Calculated properties

- Sn3GeTe4 (P2/c): HSE06 computed band gap 0.44 eV
- triclinic C₁₆H₈F₆O₆S₂ (P-1), under an applied pressure of 3 GPa: PBEsol+D3(BJ) computed band gap 1.78 eV
- monoclinic CdZnSiO₄ (P2/m): r2SCAN computed band gap 2.04 eV
- cubic Mo₃Sb (Pm-3n), biaxially strained by +1% in the (001) plane: r2SCAN computed band gap 0.00 eV
- orthorhombic ordered Ba₀.₂₅Ca₀.₇₅S (Cmmm), at the lattice parameters of SrCa₃S₄: DD-PBE0 computed band gap 3.34 eV
- orthorhombic ScWNi (Imma): PBEsol computed band gap 0.00 eV
- Ti3VRu2Si4 (Amm2), +3% uniaxial strain along [010], other dimensions held: r2SCAN computed band gap 0.00 eV
- orthorhombic In₂O₃ (Cmc2₁), biaxially strained by +3% in the (001) plane: evGW0@r2SCAN computed band gap 2.73 eV [experiment: unstrained In2O3 (Ia-3): optical gap 3.7 eV (roughly, the onset of strong absorption, above a weak onset, at an unstated temperature)]
- trigonal Pt₃ZrTeSe₇ (P3m1): HSE06+D3(BJ) computed band gap 0.00 eV
- Nb8Cu (I4/mmm): HISS computed band gap 0.00 eV
- monoclinic Ga₂F₃ (C2/m): HSE06 computed band gap 3.20 eV
- rhombohedral CaSbO₃ (R-3): PBE0 computed band gap 3.28 eV
- trigonal Ni₉AuSn₂ (P-3m1): HSE06 computed band gap 0.00 eV
- triclinic C₁₇H₁₃F₃O₅S (P-1), under an applied pressure of 1 GPa: r2SCAN+D3(BJ) computed band gap 1.69 eV
- MnFe (P6mm): rev-vdW-DF2 computed band gap 0.00 eV
- monoclinic CoCuAuAgSn₄ (Cm): HISS computed band gap 0.00 eV
- alpha-PbO2 (Pbcn), -0.8% uniaxial strain along [001]: HSE06 computed band gap 0.24 eV [experiment: unstrained PbO2 (β, P42/mnm): optical gap 1.7 eV]
- monoclinic CaCoF₅ (C2/m), biaxially strained by -3% in the (001) plane: r2SCAN computed band gap 1.20 eV
- cubic Fe₈Co₄GaGe₃ (P-43m): HISS computed band gap 0.00 eV
- orthorhombic SrIrIn (Pnma): OFR2 computed band gap 0.00 eV
- tetragonal Mn₂Pt₁₀AsP (I4/mmm), AFM stacking of FM (101) layers: HSE06 computed band gap 0.00 eV
- monoclinic AlTaO₄ (P2₁/c): M06-SX computed band gap 5.81 eV
- rhombohedral LaPdCuLi (R3m): vdW-DF-cx computed band gap 0.00 eV
- trigonal Ga₇AlSe₅S₃ (P3m1), under an applied pressure of 1 GPa: HSE06+D3 computed band gap 1.91 eV